First-principles data

Ga4 Se3 Te1 in P3m1 / SevenNet-0+D3(BJ) (machine-learned potential) (remark: without LO-TO splitting) / top optical phonon 282 cm⁻¹
monoclinic TaTe2 in C2/m / DFT-PBE / density of states within about 0.2 eV of the Fermi level 0.348 states/eV per atom
C1 Hf1 Ta1 W1 in P-6m2 / MACE-MPA-0 (machine-learned potential) (remark: without LO-TO splitting) / top optical phonon 474 cm⁻¹
Ga3 La1 in Pm-3m / DFT (r2SCAN) (remark: doubtful) / density of states within about 0.2 eV of the Fermi level 0.475 states/eV per atom
Co2 Mn1 O5 in C2/c / DFT (r2SCAN) / largest spin moment on one atom 2.840 μB
orthorhombic BaTiO3 / DFT-PBEsol (remark: without LO-TO splitting) / top optical phonon 521 cm⁻¹ [observed: highest zone-centre phonon = 532 cm⁻¹ (Raman scattering)]
cubic CsPbCl3 in Pm-3m / PBE+D3 / shear modulus (Hill average) 12.19 GPa / Young's modulus (Hill average) 31.76 GPa / elastic constant C11 59.89 GPa / elastic constant C12 10.42 GPa / elastic constant C44 7.26 GPa [observed: shear modulus = 5.67 GPa (cubic perovskite, 323 K, Hill average of single-crystal constants, pulse ultrasonic elastic constants), C44 = 5.04 GPa (by ultrasound)]
O5 Sb2 Si1 in Imm2, on the lattice of Sb2CO5 / r²SCAN+D3(BJ) / density of states within about 0.2 eV of the Fermi level 0.053 states/eV per atom
Cu2 Mg1 O4 Zn1 in Pm / DFT-PBEsol / density 5.053 g/cm³ / mean distance to the nearest neighbour 1.931 Å / lattice constant a 5.228 Å / lattice constant b 3.218 Å / lattice constant c 5.485 Å / β of the conventional cell 90.02 °
Co3Ni5Si8 in Pm, -2% uniaxial strain along [001] / GFN1-xTB (tight binding) / volume 13.0 Å³ per atom
hexagonal TiB2, at 12 GPa / DFT-PBE / volume 8.2 Å³ per atom [observed: TiB2 (P6/mmm) at ambient pressure: volume = 8.59 Å³/atom (diffraction)]
Ag6SiCrO8 in R3 / PET-OMat-S (machine-learned potential) / lowest optical phonon at the zone centre (negative if imaginary) 29.52 cm⁻¹
Mg1 O2 Zn1 in C2/m, -1.5% biaxial strain in the (001) plane / DFT-PBEsol / mean electron mass 0.27 electron masses
MoNbRu2 in P4/mmm / DFT-PBEsol / elastic constant C13 255.9 GPa / elastic constant C33 343.1 GPa / elastic constant C44 118.5 GPa
Ca3 Fe2 P4 Zn2 in C2/m / DFT-PBE / energy of formation -0.63 eV per atom
Nb1 S2 in P63/mmc, on the lattice of NbSe2 / r²SCAN+rVV10 / calculated band gap 0.00 eV [observed: unstrained Nb1 S2 (2H, P63/mmc): band gap = 0 eV (a metal, no gap)]
Ga1 S1, 2D sheet / DFT-PBEsol (remark: without LO-TO splitting) / top optical phonon 361 cm⁻¹
Al2 O5 Sn1 in Cmcm, -0.8% biaxial strain in the (001) plane / DFT-PBEsol / mean electron mass 0.38 electron masses
Hf3 S6 Se2 Ta1, 2D sheet, +3% biaxial strain in its plane / DFT-PBE / calculated band gap 0.00 eV
As1 Cl1 In1 Sc1 in R3m / rev-vdW-DF2 / volume 29.3 Å³ per atom
Ga1 In2 Lu1 in P4/mmm / PBE+D3(BJ) / volume 21.5 Å³ per atom
Al1 Ga3 Sb4 in Cm / DFT (LDA) / volume 28.0 Å³ per atom
ZrNbRu2Si2 in Pm / DFT (r2SCAN) / shortest distance from Nb to its first shell of neighbours 2.662 Å / longest distance from Nb to its first shell of neighbours 3.411 Å
cubic SrTiO3 / GW (G0W0@PBE) / calculated band gap 3.19 eV [observed: band gap = 3.2 eV (bulk)]